crystal; space group; case; method; remark; result; experiment
ilmenite nickel titanium oxide; R3̄, No. 148; -; PBEsol+U; not the ground state; largest atomic spin magnetic moment 1.796 μB; ordered moment 2.2 μB (trigonal, for Ni, 4.2 K)
monoclinic BeMn₃Te₄; Cm, No. 8; -; DFT-LDA; -; largest atomic spin magnetic moment 3.909 μB; -
tetragonal LiCoBr₄; I4̄, No. 82; -; HSE06 hybrid DFT; -; largest atomic spin magnetic moment 2.912 μB; -
tetragonal gadolinium orthovanadate (GdVO₄); P4/nbm, No. 125; -3% uniaxial strain along [110], other dimensions held; MGGAC; -; largest atomic spin magnetic moment 6.786 μB; -
rhombohedral LiFeHf₂O₆; R3, No. 146; on the lattice of LiFeTi2O6; Hartree-Fock; -; largest atomic spin magnetic moment 4.542 μB; -
rhombohedral RuAlCl₆; R3̄m, No. 166; -1% uniaxial strain along [0001]; r²SCAN+rVV10; not the ground state; "largest atomic spin magnetic moment 0.752 μB; E_strain 0.641 meV atom⁻¹; tension-positive uniaxial stress -0.682 GPa"; -
orthorhombic MgNiO₂; Pmmm, No. 47; -4.5% uniaxial strain along [001], other dimensions held; PBEsol+U; -; largest atomic spin magnetic moment 1.698 μB; -
monoclinic Li₂CrOBr₅; Cm, No. 8; -; r²SCAN+rVV10; -; largest atomic spin magnetic moment 1.196 μB; -
ilmenite-type manganese metastannate; -; -; r²SCAN+rVV10; not the ground state; largest atomic spin magnetic moment 4.340 μB; -
monoclinic Ag₃PdNi; P2/m, No. 10; at 8 GPa; DFT-LDA; doubtful; largest atomic spin magnetic moment 0.000 μB; -
orthorhombic Ag₂FeSiS₄; Fmm2, No. 42; -; vdW-DF-C09; -; largest atomic spin magnetic moment 3.084 μB; -
CrAlH6; R-3; -; DFT (PBEsol); doubtful; largest atomic spin magnetic moment 2.266 μB; -
tetragonal Cs₂NiF₅; P4/mmm, No. 123; -; PBEsol+SOC; -; "largest atomic spin magnetic moment 0.583 μB; largest single-atom μ_orb (magnitude) 0.010 μB"; -
monoclinic Rb₄RuO₄; C2/m, No. 12; +3.38% shear strain between [100] and [010]; r²SCAN+D3(BJ)-ATM; -; "largest atomic spin magnetic moment 1.125 μB; E_strain 0.650 meV atom⁻¹; shear stress τ 0.291 GPa"; -
orthorhombic copper(I) chromite (CuCrO₂); Cmcm, No. 63; +3% uniaxial strain along [100]; B3PW91; -; largest atomic spin magnetic moment 2.835 μB; CuCrO2 (R-3m): ordered moment 2.8 μB (for Cr, give or take 0.2, the largest moment of an elliptical helix, at 5 K, by neutron diffraction, on a single crystal)
triclinic MnCr₂Se₄; P1̄, No. 2; -; PBEsol+SOC; -; "largest atomic spin magnetic moment 3.828 μB; largest single-atom μ_orb (magnitude) 0.020 μB"; -